First-principles data

Task: estimate the PET-OMat-S (machine-learned potential) result for hexagonal MoP (ε_biax = -1.5% in the (11-20) plane) (remark: without LO-TO splitting).
Answer: highest Γ-point phonon frequency 416 cm^-1
When unstrained MoP (P-6m2) is measured, the highest zone-centre phonon is 409 cm⁻¹ (single crystal, Raman at room temperature).

Q: What does PBE0+SOC give for Cu2MgSiTe4 in I-4?
A: The calculated E_g is 1.89 eV.